We ran r²SCAN+rVV10 on Ca3O8V2 in C2/m, #12 and found that its theoretical widest DOS gap near the Fermi level EF is 3.922 eV and its theoretical E_gap (HOMO-LUMO) is 3.922 eV. Measurements on Ca3O8V2 (R3c) find a band gap of 3.55 eV (powder, UV-vis diffuse reflectance). When Li substituting for Si in Ba3SiO5 in I4/mcm (1 in 4) is calculated with WC, the net spin magnetisation per cell is 3 μ_B and the highest spin moment of any atom is 0.458 μ_B.